[DFT (r2SCAN)] AlCTi₂ MAX phase, Sn_Ti defect, 1 in 16: mean density of states in a window of roughly ±0.4 eV centred on EF = 0.352 states/eV per atom
[DFT (r2SCAN)] MnFeCo3Pd3 [C2/m]: mean density of states in a window of roughly ±0.4 eV centred on EF = 0.582 states/eV per atom, spin polarization near the Fermi level = -55.74 %, highest spin moment of any atom = 3.954 Bohr magnetons
[HISS] MgZr3N4 [I4/mmm], As substituting for N (next to 2 Mg and 4 Zr), 1 in 20: mean density of states in a window of roughly ±0.4 eV centred on EF = 0.173 states/eV per atom
[r²SCAN-L] As₃In₆P₂Sb [P3m1, No. 156], N_P defect (site 1 of 2), 1 in 6: mean density of states in a window of roughly ±0.4 eV centred on EF = 0.440 states/eV per atom
[hybrid DFT (HSE06)] Ta₃Cu₂ intermetallic [I4/mmm, No. 139]: mean density of states in a window of roughly ±0.4 eV centred on EF = 0.415 states/eV per atom
[DFT (PBEsol)] RuRh₅Al₆ intermetallic [Immm, No. 71]: mean density of states in a window of roughly ±0.4 eV centred on EF = 0.175 states/eV per atom
[BEEF-vdW] hafnium titanium niobium silicide (Hf₂TiNbSi₈) [C222, No. 21], Ta_Hf defect, 1 in 8: mean density of states in a window of roughly ±0.4 eV centred on EF = 0.269 states/eV per atom
[hybrid DFT (HSE06)] Ag₂In₃Sn₃ intermetallic [C222, No. 21]: mean density of states in a window of roughly ±0.4 eV centred on EF = 0.344 states/eV per atom
[hybrid DFT (HSE06)] Sc2GaSn3 [I41/amd]: mean density of states in a window of roughly ±0.4 eV centred on EF = 0.384 states/eV per atom
[DFT (PBEsol)] Co₂AuCu₃Sn₆ intermetallic [P312, No. 149], Ni_Co defect (next to 2 Cu and 6 Sn), 1 in 6: mean density of states in a window of roughly ±0.4 eV centred on EF = 0.502 states/eV per atom
[DFT (PBEsol)] TiNb2Al2 [P4/mbm], Mo substituting for Ti, 1 in 6: mean density of states in a window of roughly ±0.4 eV centred on EF = 0.692 states/eV per atom
[vdW-DF] Y₅Ir₂Ga intermetallic [Fmmm, No. 69], La_Y defect (3-fold site), 1 in 20: mean density of states in a window of roughly ±0.4 eV centred on EF = 0.957 states/eV per atom
[r²SCAN+SOC] MoAl5 [P6322], Hf substituting for Mo, 1 in 8: mean density of states in a window of roughly ±0.4 eV centred on EF = 0.221 states/eV per atom
[hybrid DFT (HSE06)] Y2Pt3AlGe4 [P-4m2], Si substituting for Ge (site 3 of 3), 1 in 16: mean density of states in a window of roughly ±0.4 eV centred on EF = 0.204 states/eV per atom
[v2-sregTM] AlC₂Hf₃ MAX phase [P6₃/mmc, No. 194], V_Hf× defect (3-fold site), 36-atom cell: mean density of states in a window of roughly ±0.4 eV centred on EF = 0.293 states/eV per atom
[DFT (PBEsol)] Sc3ZrSn2N2 [P3m1], Nb substituting for Zr, 1 in 4: mean density of states in a window of roughly ±0.4 eV centred on EF = 0.381 states/eV per atom
[r²SCAN+SOC] platinum zinc silicide (Pt₂ZnSi₂) [C2/m, No. 12], Ge_Si defect, 8.33% Ge: mean density of states in a window of roughly ±0.4 eV centred on EF = 0.255 states/eV per atom
[hybrid DFT (HSE06)] platinum digermanide (PtGe₂) [Pnnm, No. 58]: mean density of states in a window of roughly ±0.4 eV centred on EF = 0.295 states/eV per atom
[HISS] hexagonal ditantalum nitride [P3̄1m, No. 162], Cl_N defect (site 2 of 2), 1 in 9: mean density of states in a window of roughly ±0.4 eV centred on EF = 0.338 states/eV per atom
[DFT (r2SCAN)] tetragonal MnO₄V₂ [I4₁/amd, No. 141] (remark: not the ground state): mean density of states in a window of roughly ±0.4 eV centred on EF = 0.569 states/eV per atom, spin polarization near the Fermi level = 99.25 %, highest spin moment of any atom = 4.153 Bohr magnetons; vs measured: MnO4V2 (Fd-3m): ordered moment = 4.2 μB (for Mn, roughly, at 5 K, by neutron diffraction, on a powder)
[DFT (PBEsol)] Mg₂RuIn intermetallic [Cmcm, No. 63]: mean density of states in a window of roughly ±0.4 eV centred on EF = 0.553 states/eV per atom
[hybrid DFT (HSE06)] barium scandium zirconium oxide (Ba₃ScZr₂O₉) [P3̄m1, No. 164], Sr_Ba defect (site 2 of 2), 1 in 6: mean density of states in a window of roughly ±0.4 eV centred on EF = 0.472 states/eV per atom
[DFT (PBEsol)] titanium vanadium silicide (TiVSi₄) [C2/m, No. 12]: mean density of states in a window of roughly ±0.4 eV centred on EF = 0.474 states/eV per atom, G_VRH = 103.8 GPa, modulus of elasticity (Hill average) = 253.3 GPa, Poisson's ratio (Voigt–Reuss–Hill average) = 0.220, longitudinal acoustic velocity (polycrystalline average) = 8.114 km s⁻¹, vt (polycrystal) = 4.864 km s⁻¹
[MS1] SrHf7C8 [Fmmm], close pair: mean density of states in a window of roughly ±0.4 eV centred on EF = 0.291 states/eV per atom